Simulation summary

1. tetragonal Zr4FePt(312) surface (I422, No. 97): r2SCAN γ_surf 1.85 J m⁻²
2. hexagonal Ba3BiBO3(11-28) surface (P63/mmc, No. 194): r2SCAN+rVV10 ionization energy 2.85 eV
3. Mn3Fe3Ga2 (Pmmm): r2SCAN volume 13.1 A^3/atom
4. tetragonal LaMg8Al4(111) surface (I4/mmm, No. 139): r2SCAN γ_surf 0.83 J m⁻²
5. chalcopyrite magnesium silicon arsenide (I-42d, No. 122): r2SCANh net magnetic moment μ 0.00 μB per atom
6. trigonal diammonium hexafluorotitanate ((NH4)2TiF6) (P-3m1, No. 164): HSE06+D3 net magnetic moment μ 0.00 μB per atom
7. ScNi4P3 (P4/mmm): r2SCAN min. plasma freq. over all directions 4.65 eV, intraband plasma frequency maximised over crystal directions 5.01 eV, plasma energy along the a direction 5.01 eV, plasma frequency along the b axis 5.01 eV, plasma frequency along the c axis 4.65 eV, square root of the Fermi-surface average of v_F² 4.55 10⁵ m/s
8. double perovskite Ba2MgWO6 (Fm-3m): r2SCAN volume 13.3 A^3/atom [experimental value: volume = 13.35 Å³/atom (diffraction)]